PBEsol predicts that a phosphorus-on-nitrogen substitution in hexagonal CMoN2Ti2 in P-6m2 (1 out of 8) has an a-axis lattice constant of 2.924 angstrom, a c lattice constant of 8.397 angstrom, an average bond length at the dopant site (6 nearest neighbors) of 2.316 angstrom and a per-atom volume change ΔV/V_0 of 4.571 %.

PBE gives MoN in P63/mmc an a-axis lattice constant of 2.859 angstrom, a c lattice constant of 11.40 angstrom, a crystal density of 9.050 g/cm3, a mean nearest-neighbour distance of 2.165 angstrom and a closest atom–atom distance of 2.148 angstrom. In the lab, MoN (hexagonal) shows a density of 9.18 g/cm³ (theoretical density).

LDA gives Ga substituting for Si (site 2 of 2) in GeSi5N8 in I-4 (1 in 10) an a-axis lattice constant of 6.488 angstrom, a c lattice constant of 6.599 angstrom, an average bond length at the dopant site (4 nearest neighbors) of 1.908 angstrom and a per-atom volume change ΔV/V_0 of 1.927 %.

rev-vdW-DF2 gives TlSbO2 in P4mm (under -2.25% of biaxial strain in the (001) plane (on the ordered crystal's own axes)) an a-axis lattice constant of 3.715 angstrom and a c lattice constant of 5.396 angstrom.

PBE gives a tin-on-gallium substitution (site 1 of 2) in trigonal GaIn2N3 in P3m1 (1 out of 6) an a-axis lattice constant of 3.484 angstrom, a c lattice constant of 17.05 angstrom, an average bond length at the dopant site (4 nearest neighbors) of 2.161 angstrom and a per-atom volume change ΔV/V_0 of 1.909 %.

rev-vdW-DF2 gives a rhenium-on-molybdenum substitution (site 2 of 2) in hexagonal Mo3S8Sn in P-6m2 (Re doping level: 8.33%) an a-axis lattice constant of 3.281 angstrom, a c lattice constant of 24.36 angstrom, an average bond length at the dopant site (6 nearest neighbors) of 2.410 angstrom and a per-atom volume change ΔV/V_0 of 0.069 %.

PBEsol predicts that monoclinic ordered Ga0.5Al0.5N in Cm has an a-axis lattice constant of 11.55 angstrom, a length of lattice vector b of 3.147 angstrom and a c lattice constant of 7.456 angstrom.

PBEsol gives Ti2Pt2AlAs in Pmn21 an a-axis lattice constant of 3.851 angstrom, a length of lattice vector b of 6.379 angstrom and a c lattice constant of 7.517 angstrom.

PBE predicts that tetragonal B2Te5 in I4/m has an a-axis lattice constant of 7.988 angstrom and a c lattice constant of 6.162 angstrom.

PBEsol predicts that an arsenic-on-carbon substitution in rhombohedral CSi3 in R3m (1 out of 7) has an a-axis lattice constant of 3.455 angstrom, a c lattice constant of 17.74 angstrom, an average bond length at the dopant site (4 nearest neighbors) of 2.430 angstrom and a per-atom volume change ΔV/V_0 of 7.842 %.

r2SCAN gives an antimony-on-silicon substitution (next to 1 Si and 3 Sn) in trigonal GeSi8Sn3 in P31m (Sb doping level: 4.17%) an a-axis lattice constant of 7.046 angstrom, a c lattice constant of 6.721 angstrom, an average bond length at the dopant site (4 nearest neighbors) of 2.712 angstrom and a per-atom volume change ΔV/V_0 of 1.648 %.

r2SCAN predicts that triclinic Al2InSb3 in P1 has an a-axis lattice constant of 4.460 angstrom, a length of lattice vector b of 7.707 angstrom and a c lattice constant of 11.78 angstrom.

LDA predicts that a hydrogen-on-oxygen substitution (next to 2 Fe) in tetragonal Ba2FeO6Ta in P4/mmm (H doping level: 16.7%) has an a-axis lattice constant of 3.971 angstrom, a c lattice constant of 7.823 angstrom, an average bond length at the dopant site (2 nearest neighbors) of 1.987 angstrom and a per-atom volume change ΔV/V_0 of -1.901 %.

PBE+D3(BJ) gives orthorhombic Sb2Se3 in Pnma an a-axis lattice constant of 11.68 angstrom, a length of lattice vector b of 3.990 angstrom and a c lattice constant of 11.31 angstrom. Experiment gives it a = 11.781, b = 3.977, c = 11.631 Å (powder X-ray diffraction, on the paper's own axes).

PBEsol gives rhombohedral InNaS2 in R-3m an a-axis lattice constant of 3.800 angstrom and a c lattice constant of 19.89 angstrom. In the lab, InNaS2 (R-3m) shows a = 3.803, c = 19.89 Å (diffraction).

PBEsol gives an aluminum-on-gallium substitution in rhombohedral GaInO6Sc2 in R3 (1 out of 4) an a-axis lattice constant of 5.276 angstrom, a c lattice constant of 14.11 angstrom, an average bond length at the dopant site (6 nearest neighbors) of 1.959 angstrom and a per-atom volume change ΔV/V_0 of -0.776 %.

PBE predicts that half-Heusler AsLiZn has an a-axis lattice constant of 5.966 angstrom, a crystal density of 4.606 g/cm3, a mean nearest-neighbour distance of 2.583 angstrom and an As–neighbour distance averaged over the 8 closest atoms of 2.583 angstrom. When AsLiZn (F-43m) is measured, a = 5.924 Å (fluorite) and the density is 4.58 g/cm³ (zincblende).

r2SCAN predicts that a lead-on-antimony substitution in ullmannite NiSSb (Pb doping level: 12.5%) has an a-axis lattice constant of 5.938 angstrom, an average bond length at the dopant site (4 nearest neighbors) of 2.654 angstrom and a per-atom volume change ΔV/V_0 of 0.435 %.

PBE gives CrFeTe2 in P3m1 an a-axis lattice constant of 4.090 angstrom and a c lattice constant of 16.56 angstrom.

PBE predicts that rhombohedral C3HfNb2Ta in R3m has an a-axis lattice constant of 3.170 angstrom, a c lattice constant of 31.07 angstrom, a crystal density of 10.71 g/cm3, a mean nearest-neighbour distance of 2.221 angstrom and a closest atom–atom distance of 2.172 angstrom.

PBE predicts that a zinc-on-iron substitution in L12 FePd3 (1 out of 8) has an a-axis lattice constant of 3.889 angstrom, an average bond length at the dopant site (12 nearest neighbors) of 2.771 angstrom and a per-atom volume change ΔV/V_0 of 0.166 %.

r2SCAN predicts that a carbon-on-nitrogen substitution (site 2 of 6) in monoclinic InN3ScY in Cm (1 out of 12) has an a-axis lattice constant of 17.16 angstrom, a length of lattice vector b of 3.340 angstrom, a c lattice constant of 5.795 angstrom, an average bond length at the dopant site (6 nearest neighbors) of 2.367 angstrom and a per-atom volume change ΔV/V_0 of 0.864 %.

PBE predicts that a calcium-on-scandium substitution in tetragonal InN4Sc2Y in I4/mmm (1 out of 8) has an a-axis lattice constant of 4.707 angstrom, a c lattice constant of 9.376 angstrom, an average bond length at the dopant site (6 nearest neighbors) of 2.464 angstrom and a per-atom volume change ΔV/V_0 of 1.427 %.

PBEsol gives a bismuth-on-tungsten substitution (next to 2 Mo and 6 W) in monoclinic Mo2TaW5 in Pm (1 out of 20) an a-axis lattice constant of 2.758 angstrom, a length of lattice vector b of 4.482 angstrom, a c lattice constant of 10.40 angstrom, an average bond length at the dopant site (8 nearest neighbors) of 2.824 angstrom and a per-atom volume change ΔV/V_0 of 1.343 %.